{"formula": "K2CuNbSe4 (010) surface", "sg": "No. 70", "case": "13.4 Å film", "xc": "HISS", "calculated minimum direct band gap [eV]": 2.533}
{"formula": "BaGaAlTe4", "case": "thin (100)-oriented layer, about 8 Å thick (on the ordered crystal's own axes), with Se for the outermost Te", "xc": "HSE", "calculated minimum direct band gap [eV]": 2.802}
{"formula": "AgGaSTe", "sg": "Cc", "case": "(010) surface, 12.7 Å film", "xc": "r²SCAN", "calculated minimum direct band gap [eV]": 1.699}
{"formula": "In3As2Sb (010) surface", "sg": "No. 36", "case": "11.4 Å film", "xc": "r²SCAN", "calculated minimum direct band gap [eV]": 0.809}
{"formula": "TaMoReS6", "sg": "No. 8", "xc": "LDA", "calculated minimum direct band gap [eV]": 1.133}
{"formula": "germanium telluride", "sg": "No. 156", "case": "2D sheet, 3 layers", "xc": "HSE", "calculated minimum direct band gap [eV]": 1.371}
{"formula": "ZrMo2Se4Te2", "sg": "No. 8", "case": "2D sheet, 1 layer", "xc": "HSE06+D3(BJ)", "calculated minimum direct band gap [eV]": 0.599}
{"formula": "Bi2Se2Te (010) surface", "sg": "No. 71", "case": "8.7 Å film", "xc": "HSE", "calculated minimum direct band gap [eV]": 0.818, "measured": "bulk Bi2Se2Te (alloy, R-3m): band gap 0.25 eV (ARPES at 10-80 K)"}
{"formula": "Sc2Te3", "sg": "Immm", "case": "(010) surface, 17.3 Å film", "xc": "r²SCAN", "calculated minimum direct band gap [eV]": 0.676}
{"formula": "Na5HCl4 (100) surface", "sg": "No. 139", "case": "3.9 Å film", "xc": "HISS", "calculated minimum direct band gap [eV]": 5.493}
{"formula": "KTcO3", "sg": "P21/m", "case": "(001) surface, 13.0 Å film", "xc": "HSE", "calculated minimum direct band gap [eV]": 2.588}
{"formula": "KGeF2Cl (010) surface", "sg": "No. 11", "case": "8.8 Å film", "xc": "HISS", "calculated minimum direct band gap [eV]": 5.234}
{"formula": "HgI2", "sg": "I41/amd", "case": "sheet, 2 layers", "xc": "r2SCAN+rVV10", "calculated minimum direct band gap [eV]": 1.938, "measured": "bulk HgI2 (P42/nmc): band gap 2.13 eV (300 K)"}
{"formula": "CsCl-type cesium hydride (110) surface", "sg": "No. 221", "case": "13.1 Å film", "xc": "WC", "calculated minimum direct band gap [eV]": 2.581, "measured": "CsH (Fm-3m): band gap 4.4 eV (at zero pressure)"}
{"formula": "KCd2Zn2As3 (11-20) surface", "sg": "No. 166", "case": "6.3 Å film", "xc": "r²SCAN", "calculated minimum direct band gap [eV]": 0.898}
{"formula": "BaCaSn", "case": "(001) film, about 10 Å thick, with Sr for the outermost Ba", "xc": "HSE", "calculated minimum direct band gap [eV]": 0.734}